At the HSE06 level, the (001) surface of HfCoSi (Pnma) (3.5 Å thick film) shows a calculated E_gap of 0.00 eV. According to SCAN, the (111) surface of Mg2C (Fm-3m) (12.5 Å thick film) has a calculated E_gap of 0.96 eV. According to PBEsol+DMFT, the (100) surface of NiS2 (Pnnm) (9.0 Å thick film) has a calculated E_gap of 0.00 eV. Experiment gives bulk NiS2 (cubic pyrite, Pa-3) a band gap of 0.3 eV (300 K, optical studies). At the MS-PBEl level, BaPbHgO2Br2 (Cm) shows a calculated E_gap of 3.05 eV. According to LDA, a sheet of Bi3Se4 (R-3m) (2 layers) has a calculated E_gap of 0.00 eV. According to r2SCAN0, Zr4Pd4SnGeSi2 (Pm) has a calculated E_gap of 1.58 eV. According to HISS, the (10-10) surface of RhGe4 (P3_121) (3.6 Å thick film) has a calculated E_gap of 0.00 eV. Experiment gives bulk RhGe4 (hexagonal, P3121) a band gap of 0 eV (a metal, no gap). At the HSE12s level, TaW2Mo (P4mm) shows a calculated E_gap of 0.00 eV.